DFT results

Within vdW-DF3-opt2, γ-indium monoselenide (R3m, no. 160) is found to have a volume of 29.5 Å³/atom.
In the lab, KCu4AsS4 (P21) shows a volume of 19.65 Å³/atom (293 K, diffraction). Within r²SCAN0, KCu4AsS4 (P21, no. 4) is found to have a volume of 19.7 Å³/atom.
Measurements on NaBa2Cu3S5 (C2/m) find a volume of 21.35 Å³/atom (293 K, diffraction). NaBa2Cu3S5 (C2/m) was studied in PBE0, where its volume equals 21.5 Å³/atom.
Experiment gives Tl2O3 (Ia-3) a formation enthalpy of -390 kJ/mol (298 K, Kubaschewski thermochemical tables). cubic thallium(III) oxide was studied in rev-vdW-DF2, where its formation energy per atom equals -0.75 eV/atom.
Experimentally, As2O5 (P212121) has a volume of 12.07 Å³/atom (diffraction). Within optB88-vdW, orthorhombic arsenic pentoxide is found to have a volume of 12.6 Å³/atom.
Measurements on K3Cr2P3S12 (P21/c) find a volume of 26.15 Å³/atom (diffraction). Within BLYP, K3Cr2P3S12 (P21/c, no. 14) (remark: it relaxed far from the starting structure) is found to have a volume of 31.6 Å³/atom.
In experiments on RbPSe6 (Pca21), a = 11.776, b = 6.858, c = 11.46 Å (293 K, diffraction, on the paper's own axes). Within r²SCAN+D3, RbPSe6 (Pca21) is found to have an a of 11.809 angstrom, a b-axis lattice constant of 6.858 angstrom and a unit cell dimension c of 11.430 angstrom.
Re2C (P63/mmc, no. 194) was studied in PBEsol, where its formation energy per atom equals -0.12 eV/atom.
CsLu7S11 (Cmce, no. 64) was studied in r2SCAN, where its E_coh equals 5.62 eV/atom.
In4Se3 (Pnnm) was studied in MS2, where its volume equals 27.5 Å³/atom.
Measurements on V4O7 (P-1) find a = 5.504 Å (four-circle X-ray diffraction, on the paper's own axes). Within BLYP, Magnéli phase tetravanadium heptoxide is found to have an a of 5.608 angstrom, a b-axis lattice constant of 6.883 angstrom, a unit cell dimension c of 7.111 angstrom, a unit-cell parameter α of 64.30 degrees, a β angle of 70.55 degrees and a γ of 75.11 degrees.
Within HSE06, ilmenite nickel titanate (r2SCAN-optimized structure) (remark: on the structure from r²SCAN, of the electrons alone, at long wavelengths) is found to have a RI of 2.27 and a Δn of 0.154.
Measurements on Sr(NO3)2 (Pa-3) find a C44 of 15.9 GPa (293 K, ultrasonic). Within PBE, strontium nitrate (Pa-3, no. 205) is found to have a second-order elastic constant C33 of 38.1 GPa, a second-order elastic constant C44 of 13.9 GPa and a second-order elastic constant C66 of 13.9 GPa.
Experimentally, Y3Fe5O12 (Ia-3d) has an ordered moment of 3.75 μB (garnet, for Fe, octahedral (a) site, polarized neutron diffraction). Within PBE, yttrium iron garnet (YIG) is found to have a spin moment of iron of 3.54 μ_B.
Within r²SCAN+rVV10, barium copper sulfur fluoride (P4/nmm, no. 129) is found to have a volume of 18.7 Å³/atom.
Experimentally, Cr2AlC (P63/mmc) has a bulk modulus of 165 GPa (MAX phase). 211 MAX phase chromium aluminum carbide was studied in PET-OMat, Reuss's bound at 300 K, on a structure that the potential relaxed and DFT didn't, where its bulk modulus equals 164 GPa.